Simulation summary

A neutral Ba vacancy defect (Vac_Ba) (13-fold site) in Ba4GaO in Pmn21, No. 31 (relative to the pure elements, supercell of 24 atoms) was studied in r2SCAN+D3(BJ) (remark: doubtful: a label or description may not fit the structure that was computed), where its formation enthalpy equals 0.7 eV.
Ag2Al in C2/c, No. 15 was studied in hybrid DFT (HSE06), where its density of states within about 0.2 eV of the Fermi energy equals 0.268 states/eV per atom.
Within DFT (PBEsol), the (110) face of MgZrPdZn in F-43m, No. 216 (4.6 Å thick film) is found to have a computed energy band gap of 0.0 eV.
Within r2SCAN+D3(BJ), neutral Zn on the Ge site (Zn_Ge) in Rb2ZnGe in Cmcm, No. 63 (relative to the pure elements, supercell of 32 atoms) is found to have a formation enthalpy of 1.8 eV.
Within rVV10, a nanosheet of Nb2Se3 in P3m1, No. 156 (2-layer slab) is found to have a cleavage energy of 0.5 J/m2.
The (0001) face of Ti3W4 in R-3m, No. 166 (6.3 Å thick film) was studied in DFT (PBEsol), where its density of states within about 0.2 eV of the Fermi energy equals 1.394 states/eV per atom.
Within DFT (LDA), VMn2Ga in Fm-3m (remark: doubtful) is found to have a density of states within about 0.2 eV of the Fermi energy of 0.930 states/eV per atom, a mean Fermi speed of 1.658 10⁵ m/s, a spin polarization near EF of -86.34 % and a largest on-site spin moment of 1.448 Bohr magnetons. Experimentally, it has an ordered moment of 1.28 μB (for Mn, with roughly 8% anti-site disorder, at 6 K, by neutron diffraction).
Within hybrid DFT (HSE06), a Se substitutional on S (Se_S) in a sheet of ZrS2 (doped with 3.12% selenium) is found to have a vertical height h between the lowest and highest atoms of 3.083 Å, an average distance from the dopant site to its 3 nearest neighbors of 2.694 Å and a per-atom area change ΔA/A0 of 0.195 %.